DFT results

| Crystal | Space group | Case | Method | Remark | Magnetic moment per atom [μB/atom] | experiment |
|---|---|---|---|---|---|---|
| ordered CoAl0.5In0.5O4 | P-1 | spins ferromagnetic | r2SCAN meta-GGA | - | 0.33 | - |
| Ce1 F1 S1 | P4/nmm | +1.5% biaxial strain in the (001) plane | PBEsol+SOC | - | 0.29 | - |
| Co1 Y3 Zn2 | P4/mmm | - | AM05 | - | 0.06 | - |
| D022 VPt3 | I4/mmm | -2.4% biaxial strain in the (001) plane | r2SCAN meta-GGA | - | 0.25 | unstrained VPt3 (I4/mmm): saturation moment per atom = 0.025 μB (4.2 K, high-field magnetization to 150 kOe) |
| Br2 Fe1 | C2/m | - | PBEsol+SOC | not the ground state | 0.00 | Br2 Fe1 (P-3m1): saturation moment per atom = 1.416 μB (in a saturating field, 4.2 K, magnetization above the metamagnetic transition at 3.15 T) |
| Fe6 Mn1 Ni7 | P4/mmm | - | r2SCAN meta-GGA | - | 1.76 | - |
| Al1 Mn1 Ni1 Rh1 | Pmmm | - | r2SCAN meta-GGA | - | 1.20 | - |
| Fe2CoPdNi4 | P4/mmm | on the lattice of Fe2PtPdNi4 | DFT (PBEsol) | - | 1.29 | - |
| Co3 Ru1 W2 | R-3m | - | r2SCAN meta-GGA | doubtful: two programs disagree under PBEsol | 0.87 | - |
| Br6 Cs1 Ru1 Tl1 | I-4m2 | - | r2SCAN meta-GGA | - | 0.22 | - |
| Co1 Ni1 | Pmma | - | DFT (PBEsol) | - | 1.18 | Co0.5Ni0.5 (alloy, Fm-3m): saturation moment per atom = 1.14 μB |
| Cr4 Ir4 Mn1 | Imm2 | - | mBEEF | not the ground state | 1.22 | - |
| Ca1 Fe4 La1 Pb4 | P4/mmm | - | DFT (PBEsol) | - | 1.00 | - |
| L10-ordered FeAu | - | - | rSCAN | - | 1.54 | - |
| Cl6 Co1 Ti1 | R-3 | - | SCAN | - | 0.38 | - |
| Ni4 O9 P2 | Pnma | - | TM | - | 0.53 | - |
| hexagonal U3O8 | - | - | r2SCAN meta-GGA | - | 0.18 | - |
| Co4 Ni4 Pt1 | I4/mmm | +1.2% uniaxial strain along [100] | r2SCAN meta-GGA | - | 1.18 | - |
| Cl2 H4 Mn1 O2 | C2/m | +3% uniaxial strain along [001], other dimensions held | LDA+U | not the ground state | 0.56 | - |
| MnFe4Co2Pt | I4/mmm | on the lattice of MnFe4Co2Ni | HSE06 hybrid DFT | - | 2.46 | - |
| Co2 Pd1 Ta1 | Pmmn | - | PBEsol+SOC | - | 0.27 | - |
| LaCrCl2F4 | I4/mmm | spins ferromagnetic | r2SCAN+rVV10 | - | 0.38 | - |
| C2 Fe1 Sc1 | Amm2 | - | DFT (PBEsol) | - | 0.21 | - |
| γ′-Ni3Al | Pm-3m | - | vdW-DF2 | - | 0.17 | saturation moment per atom = 0.0575 μB (L12) |
| CuMoO4-III | - | +1% biaxial strain in the (001) plane | r2SCAN meta-GGA | - | 0.17 | - |
| Fe2Pd6Au | Fmmm | spins alternating (100) planes | r2SCAN meta-GGA | - | 0.00 | - |
| VCrMnGe | F-43m | -3.6% uniaxial strain along [110], other dimensions held | DFT (PBEsol) | doubtful | 0.46 | - |
| Fe13Ge3 | Pm-3m | - | HSEsol | - | 2.30 | - |
| Mn3 Sn1 | Fm-3m | - | rVV10 | not the ground state; doubtful | 0.25 | - |
| Ga1 Ir4 Mn3 | Pmmm | -0.8% biaxial strain in the (001) plane | r2SCAN meta-GGA | - | 1.31 | - |
| Cr2 Ru1 | P-3m1 | - | r2SCAN meta-GGA | doubtful | 0.70 | - |
| Gd2Ni8PbGe | Immm | - | HSE06 hybrid DFT | - | 1.46 | - |